RuVCN (P3m1) by SevenNet-l3i5 (machine-learned potential) -> average volume per atom 10 Å³ per atom
La2AlNiO6 (P4/mmm), +0.5% biaxial strain in the (001) plane by GGA-PBEsol -> average volume per atom 11 Å³ per atom
Ti (titanium) (P6/mmm, hexagonal), +3% biaxial strain in the (10-10) plane by LDA -> average volume per atom 16 Å³ per atom; vs expt.: unstrained Ti (P63/mmc): volume 17.66 Å³/atom (diffraction)
Na3WN3 (Cc, monoclinic), +1% biaxial strain in the (010) plane by GGA-PBE -> average volume per atom 16 Å³ per atom; vs expt.: unstrained Na3WN3 (Cc): volume 15.37 Å³/atom (293 K, diffraction)
TaNbRu5Co (Immm, orthorhombic) by r²SCAN -> average volume per atom 14 Å³ per atom
WMoN2 (P63/mmc), +0.75% uniaxial strain along [0001] by GGA-PBEsol -> average volume per atom 10 Å³ per atom
Ga6PSb5 (Cm) by GGA-PBEsol -> average volume per atom 27 Å³ per atom
HFeSe2 (Pnnm, orthorhombic), +2% biaxial strain in the (001) plane by PET-OMat-S (machine-learned potential) -> average volume per atom 14 Å³ per atom
BaCaRuO4 (I4mm, tetragonal), -3% biaxial strain in the (001) plane by CHGNet 0.3.0 (machine-learned potential) -> average volume per atom 14 Å³ per atom
Ta2NbN3 (P-6, hexagonal), +0.5% biaxial strain in the (0001) plane by GGA-PBEsol -> average volume per atom 11 Å³ per atom
TiTaSi2 (R-3m, rhombohedral), +2% biaxial strain in the (0001) plane by MACE-MPA-0 (machine-learned potential) -> average volume per atom 17 Å³ per atom
ScGa3Al2P6 (P3m1, trigonal) by GGA-PBE -> average volume per atom 22 Å³ per atom
Ba2Ag2CS (P-6m2, hexagonal) by revPBE+D3(BJ) -> average volume per atom 23 Å³ per atom
MoTeSe (P3m1, trigonal) by rev-vdW-DF2 -> average volume per atom 23 Å³ per atom
pyrolusite (manganese dioxide) by vdW-DF (remark: not the ground state) -> average volume per atom 10 Å³ per atom; vs expt.: volume 9.25 Å³/atom (diffraction)
2H-tungsten diselenide (P6_3/mmc, hexagonal) by LDA -> average volume per atom 19 Å³ per atom; vs expt.: volume 20.15 Å³/atom (diffraction)
ordered Hf0.5Zr0.5C (P4/mmm, tetragonal) by PET-OMAD-S (machine-learned potential) -> average volume per atom 12 Å³ per atom
W2TeO9 (P4/mmm, tetragonal), -1% biaxial strain in the (001) plane by PET-OMAD-S (machine-learned potential) -> average volume per atom 14 Å³ per atom
zinc-blende indium antimonide by PET-OMAD-S (machine-learned potential) -> average volume per atom 35 Å³ per atom; vs expt.: volume 33.98 Å³/atom (diffraction)
ordered Hg0.5Mg0.5S (P3m1, trigonal) by PET-OMat-S (machine-learned potential) -> average volume per atom 25 Å³ per atom
TiTaWCo9 (P3m1, trigonal), +2.4% uniaxial strain along [0001] by EAM (force field) -> average volume per atom 13 Å³ per atom
TaNbC (P-3m1, trigonal), +0.75% biaxial strain in the (11-20) plane by GGA-PBE -> average volume per atom 14 Å³ per atom
Mg2YB6 (Cmmm) by GGA-PBEsol -> average volume per atom 10 Å³ per atom
γ-InSe (R3m), at 3 GPa by PBE+D3(BJ) -> average volume per atom 27 Å³ per atom
HfV3N4 (Cmmm, orthorhombic) by SevenNet-0 (machine-learned potential) -> average volume per atom 9 Å³ per atom
Cu2O3 (copper(III) oxide) (Pn-3m, cubic) by PET-OMat-S (machine-learned potential) -> average volume per atom 10 Å³ per atom
orthorhombic perovskite BTO, +3% uniaxial strain along [010] by GGA-PBE -> average volume per atom 14 Å³ per atom; vs expt.: unstrained BaTiO3 (Amm2): volume 12.87 Å³/atom (diffraction)
γ''-NbNi3 (I4/mmm) by LDA -> average volume per atom 12 Å³ per atom; vs expt.: volume 12.14 Å³/atom (diffraction)
HfSnO4 (I4_1md, tetragonal), at 15 GPa by r²SCAN -> average volume per atom 12 Å³ per atom
TaWMo2S8 (Pmm2, orthorhombic), +3.6% uniaxial strain along [100] by PBE+D3(BJ) -> average volume per atom 18 Å³ per atom
CoAgNi (P3m1), -0.75% uniaxial strain along [0001] by GGA-PBEsol (remark: doubtful) -> average volume per atom 13 Å³ per atom
zinc-blende gallium nitride (F-43m, cubic), at 4 GPa by GGA-PBEsol -> average volume per atom 11 Å³ per atom; vs expt.: GaN (P63mc) at ambient pressure: volume 11.52 Å³/atom (diffraction)